Simulation summary

1. mullite-type Bi2Ga4O9: PBEsol volume 13.0 Å³/atom; vs experiment: volume = 12.27 Å³/atom (293 K, diffraction)
2. YNiGe3 in Cmmm, orthorhombic: r2SCAN mean energy of a set of vacancies 1.32 eV
3. Sr2Pd2Sb in C2/c, (110) surface: r2SCAN work function 2.01 eV
4. MnCoRu14 in P4/mmm, tetragonal: r2SCAN volume 13.4 Å³/atom
5. 6R-TaS2: r²SCAN+rVV10 (remark: the magnetic order is undecided) net magnetic moment 0.08 μB/atom
6. MgCd2Se3 in Imm2, orthorhombic: G0W0 with spin-orbit coupling calculated band gap 2.49 eV
7. K4SnSe4 in Pnma, (001) surface: r²SCAN+rVV10 (remark: perhaps lowered by a distortion) surface energy 0.32 J/m2
8. Rh2NbGa in I4/mmm, (110) surface: r2SCAN surface energy 2.37 J/m2
9. Cs2Ag2TiS4 in P4_2/mcm, tetragonal, (001) slab: r2SCAN (remark: may be polar) surface energy 0.85 J/m2
10. ordered CaCd0.5Zn0.5S2 in I-42m, tetragonal: r²SCAN, averaged at 300 K, over all directions mean hole mass 2.50 mₑ
11. Zr2TiN in Immm, orthorhombic, dilute Sb impurity: r2SCAN heat of solution of Sb 1.20 eV, heat of solution of Sb at saturation 3.50 eV, change of volume by one atom of Sb 0.8 Å³
12. Nd4PdO7 in P-1, triclinic, (1-20) slab: r2SCAN surface energy 1.03 J/m2